1. Ta$_{2}$O$_{5}$ (space group No. 25), at 20 GPa: DFT (LDA) a-axis length 3.703 Å, b lattice parameter 7.002 Å, lattice parameter c 6.070 Å, crystal density 9.324 g/cm³, average distance from each atom to its closest neighbor 1.891 Å, shortest O–neighbor distance in the first coordination shell 1.871 Å [experiment: Ta2O5 (phase not stated) at ambient pressure: density = 8.2 g/cm³ (printed as specific gravity)]
2. PdP$_{2}$ (space group No. 15), +0.5% biaxial strain in the (001) plane: PET-OMat-S (machine-learned potential) (remark: without LO-TO splitting) ω$_{max}$(Γ) 441 cm-1
3. Sn$_{3}$SiO$_{8}$ (space group No. 47), -2% biaxial strain in the (010) plane: PET-OMat-S (machine-learned potential) atomic volume 11 Å³ per atom
4. CuZnSi (space group No. 189): DFT-PBEsol atomic volume 14 Å³ per atom
5. Ni$_{3}$LuBa$_{2}$O$_{7}$ (space group No. 47): PBE+U atomic volume 13 Å³ per atom
6. Al$_{2}$BN$_{3}$ (space group No. 156), at 2 GPa: HSE06@PBE calculated direct band gap 6.011 eV
7. VTaP$_{2}$ (space group No. 5), +0.5% biaxial strain in the (001) plane: DFT-PBEsol strain energy 0.974 meV/atom, mean in-plane stress (negative in compression) 2.257 GPa
8. WTe2, sheet: DFT-PBEsol vacuum work function 4.4 eV
9. rock-salt YAs (space group No. 225), at 3 GPa: DFT-PBE N(E) within ~0.2 eV of E$_{F}$ 0.113 states/eV per atom
10. TiO$_{2}$(B), +2.4% uniaxial strain along [010]: DFT-PBE a-axis length 12.18 Å, b lattice parameter 3.850 Å, lattice parameter c 6.585 Å, crystal density 3.590 g/cm³, average distance from each atom to its closest neighbor 1.876 Å, shortest O–neighbor distance in the first coordination shell 1.778 Å [experiment: TiO2 (C2/m): a = 12.197, b = 3.754, c = 6.535 Å (on the paper's own axes); unstrained TiO2 (TiO2(B), monoclinic, C2/m): density = 3.73 g/cm³]
11. TiZrS$_{4}$ (space group No. 125): DFT-PBE (remark: doubtful: the gap is so narrow that the bands may be inverted) electron effective mass 0.77 m₀
12. Nb$_{4}$TaCN$_{4}$ (space group No. 38), at 12 GPa: rev-vdW-DF2 N(E) within ~0.2 eV of E$_{F}$ 0.306 states/eV per atom
13. Cr$_{2}$CdB$_{2}$O$_{7}$ (space group No. 31): DFT-r2SCAN maximum local spin moment 2.900 μ_B
14. GeBi$_{2}$Te$_{4}$, two-dimensional (2D) nanosheet, +2% uniaxial strain along a shortest lattice vector: DFT-PBEsol ionisation energy 5.2 eV
15. YScSi2O7 (space group C2), +3% biaxial strain in the (010) plane: PET-OMAD-S+D3(BJ) (machine-learned potential) atomic volume 12 Å³ per atom
16. TiHfSr$_{2}$O$_{6}$ (space group No. 225): DFT-PBEsol atomic volume 13 Å³ per atom
17. SnCSi6 (space group R3m): DFT-PBE crystal density 3.258 g/cm³, average distance from each atom to its closest neighbor 2.178 Å, a-axis length 7.521 Å, lattice parameter c 9.340 Å, average nearest-neighbor distance at the 4-coordinate C site 2.089 Å
18. TaW$_{2}$NbSi$_{5}$ (space group No. 8): rev-vdW-DF2 N(E) within ~0.2 eV of E$_{F}$ 0.388 states/eV per atom
19. rhombohedral perovskite MnLaO$_{3}$, spins ferromagnetic: DFT-r2SCAN magnetic moment per atom 0.8 Bohr magnetons per atom
20. Au$_{2}$HgN (space group No. 123): DFT-PBEsol calculated band-gap energy 0.0 eV
21. Ga$_{2}$PtFe (space group No. 123): DFT-PBEsol atomic volume 13 Å³ per atom
22. vacancy-ordered double perovskite PdCs$_{2}$Cl$_{6}$: revPBE electron effective mass 1.19 m₀
23. CsCl-type CsF: GW (G0W0@PBE) calculated direct band gap 9.006 eV
24. ZrY$_{2}$O$_{5}$ (space group No. 62), +3% uniaxial strain along [001], other dimensions held: DFT-PBEsol (remark: doubtful) directional harmonic mean hole mass ⟨1/m$_{h}$*⟩⁻¹ 5.601 m₀